| compound | space group | system | method | remark | result | experiment |
|---|---|---|---|---|---|---|
| monoclinic ordered Hf0.75Zr0.25Se2 | C2/m | (100) biaxial strain, ε = -2% | HSE06 | - | computed min. direct gap 0.966 eV | - |
| CaF2 | Fm-3m | - | PET-MAD-S 1.6 (machine-learned potential) | without LO-TO splitting | ω_max(Γ) 316 cm^-1 | highest zone-centre phonon = 323 cm⁻¹ (fluorite, single crystal, 300 K, Raman spectroscopy) |